DFT results

Q: What does vdW-DF-C09 give for a sheet of ordered Sb2S1.5Te1.5 (#8) (1-layer slab)?
A: The calculated band gap is 0.95 eV.

Q: What does DFT-PBE give for the (010) surface plane of GeZrO4 (#11) (3.7 Å thick film)?
A: The mean distance to the nearest neighbour is 1.830 Å, the distance between the film's outermost nuclei is 2.474 Å and the shortest distance between two atoms is 1.788 Å.

Q: What does DFT-PBEsol give for a neutral vacant Li site in Li2VO2 (lithium vanadium oxide) (#12) (30-atom simulation cell) (remark: doubtful: the cells may differ in a second way, such as a distortion that only some of them made, so their differences needn't come from the stated change)?
A: The net spin moment of the cell is 0.125 μB and the largest spin moment on one atom is 2.010 μB.

Q: What does EAM (force field) give for FePtNi intermetallic (#156)?
A: The bulk modulus is 170 GPa.

Q: What does PET-OMat-S (machine-learned potential) give for InGa4Sb5 (Cm)?
A: The volume is 31.3 Å³/atom.

Task: estimate the DFT-PBEsol result for the (11-20) surface of InGaN2 (P3m1) (8.4 Å film).
Answer: electron affinity 4.70 eV

Task: estimate the DFT-PBEsol result for a neutral vacant Si site in Ge5Si (#164) (in the germanium-rich limit, using a cell of 36 atoms).
Answer: formation energy 2.46 eV

Q: What does PET-MAD-S 1.6 (machine-learned potential) give for Ga2BSbP2 (#1)?
A: The formation energy is -0.18 eV/atom.

Task: estimate the PBE+D3(BJ) result for ordered BiSbSe1.5Te1.5 (#6).
Answer: formation energy -0.23 eV/atom

As measured, the (110) surface of ZnSe (F-43m) has an electron affinity of 4.12 eV ((110) face, photoemission ionisation energy minus band gap).
Task: estimate the hybrid DFT (HSE06) result for the (110) surface plane of zinc-blende ZnSe (#216) (7.9 Å thick film).
Answer: electron affinity 3.12 eV

Q: What does RPBE give for Mg3Ni20B6 (Fm-3m) (remark: doubtful)?
A: The density of states within about 0.4 eV of the Fermi level is 0.748 states/eV per atom.

Task: estimate the DFT (r2SCAN) result for Cd on the In site (site 2 of 5) in Ag4In7Bi intermetallic (#38) (3.57% Cd-doped).
Answer: lattice constant a 9.730 Å, lattice constant b 5.730 Å, lattice constant c 9.906 Å, mean distance from the doped site to its 15 nearest neighbours 3.392 Å and change in volume per atom -0.272 %